Computed values

Within HSE06, the orthorhombic C2 Ge3 Si4 Sn1 (100) surface (space group Imm2) (t_film = 5.2 Å) is found to have a workfunction of 4.65 eV.
Within r2SCAN+D3(BJ)-ATM, the orthorhombic Ge1 O4 Si1 (010) surface (space group Cmmm) (t_film = 15.3 Å) is found to have a conduction band minimum below the vacuum level of 4.90 eV.
A neutral Nb monovacancy (VNb) (site 3 of 3) in monoclinic C6 Nb5 Ti1 (space group C2/m) (36-atom host supercell) was studied in r2SCAN, where its mean density of states in a window of roughly ±0.4 eV centred on EF equals 0.286 states/eV per atom.
Within PET-OMat-S (machine-learned potential), the monoclinic Cd4 Hg1 S3 Te2 (010) surface (space group Cm) (t_film = 8.6 Å) is found to have a surface energy of 0.21 J/m2.
orthorhombic Cd5 Pb3 S2 Se2 Te4 (space group Fmmm) was studied in LDA, where its mean density of states in a window of roughly ±0.4 eV centred on EF equals 0.218 states/eV per atom.
Experiment gives HfN (Fm-3m) a volume of 11.53 Å³/atom (diffraction). HfN (space group P63/mmc) was studied in PET-MAD-S 1.6 (machine-learned potential), where its cell volume per atom equals 11.5 Å3/atom.
the hexagonal Bi1 Se2 Ti1 (11-20) surface (space group P-6m2) (t_film = 3.5 Å) was studied in PBEsol, where its workfunction equals 4.87 eV.
As substituting for Sb in Ti2FePtSb2 (space group Fdd2) (1 in 8) was studied in r2SCAN, where its energy of substitution equals -0.14 eV.
K replacing Sr (KSr) in trigonal As2 La1 Pd2 Sr1 (space group P-3m1) (sublattice concentration 1/4) was studied in TM (remark: doubtful), where its mean density of states in a window of roughly ±0.4 eV centred on EF equals 0.358 states/eV per atom.
Within optB88-vdW, Mo replacing Fe (MoFe) in tetragonal Al5 Fe1 Sc1 (space group P4/mmm) (sublattice concentration 1/4) (remark: doubtful: it includes the strain energy of another functional's geometry) is found to have an energy of substitution of 1.59 eV.
Within r2SCAN, tetragonal Al1 Pd6 Ta1 (space group P4/mmm) is found to have a mean density of states in a window of roughly ±0.4 eV centred on EF of 0.201 states/eV per atom.
A sheet of AgCoCl3 (space group Cmc21) (2 layers) was studied in PBEsol+DMFT (remark: not the ground state), where its largest long-lived d-shell local moment in the paramagnetic state equals 2.889 μ_B and its maximum instantaneous local moment of a d shell equals 2.909 μ_B.